In the lab, MgAl2O4 (Fd-3m) shows a volume of 9.87 Å³/atom (diffraction). PET-OMAD-S (machine-learned potential) predicts that MgAl2O4 spinel (Fd-3m) has a volume of 9.5 Å³ per atom. PET-OMat-S (machine-learned potential) predicts that Sc₃HfZr₂Ni₆ intermetallic (C2/m, no. 12) has a bulk modulus of 121 GPa.